Calculated properties

Task: estimate the PBEsol result for bismuth at the titanium position in Ti₂CrN₃ in Immm, #71 (10% Bi-doped).
Answer: unit cell dimension a 3.010 Å, cell parameter along the b axis 4.255 Å, c lattice constant 8.877 Å, average distance from the impurity site to the 6 nearest atoms 2.284 Å and ΔV/V (per-atom volumes) 5.349 %

Task: estimate the MACE-MPA-0 (machine-learned potential) result for ordered InAs₀.₂₅P₀.₇₅ in P-43m, #215.
Answer: E_f -0.2 eV/atom

Q: What does PBE give for the zinc blende ZnSe (110) surface in F-43m, #216 (slab thickness = 10.1 Å)?
A: The EA is 4.0 eV.
In the lab, it shows an electron affinity of 4.12 eV ((110) face, photoemission ionisation energy minus band gap).

Q: What does PET-MAD-S 1.6 (machine-learned potential) give for tantalum at the molybdenum position in ordered W₀.₅Mo₀.₅O₃ in P4mm, #99 (site fraction 1/4)?
A: The substitution energy is -1.9 eV.

Task: estimate the PBE result for an ultrathin sheet of ordered ScSbSe₁.₅S₀.₅Te.
Answer: computed band gap 1.3 eV

Q: What does PBE give for a neutral S-on-Mo antisite in a sheet of MoS2 (under +1.5% of biaxial strain in its plane, 36-atom cell)?
A: The ionization potential (IP) is 5.6 eV.

Task: estimate the PBE result for the In₂GaP₂Sb (11-20) surface in P3m1, #156 (slab thickness = 8.5 Å).
Answer: EA 3.9 eV

Task: estimate the r2SCAN result for F substituting for O in ThO2 in Fm-3m (1 in 16).
Answer: substitution energy 1.6 eV